Simulation summary

Compound  Space group  experiment  Functional  Calculated bandgap energy [eV]
wurtzite ZnTe  P63mc  ZnTe (P63mc): band gap = 2.3 eV (nanostructure, micro-photoluminescence of single nanowires at room temperature)  r2SCAN+D3(BJ)  2.0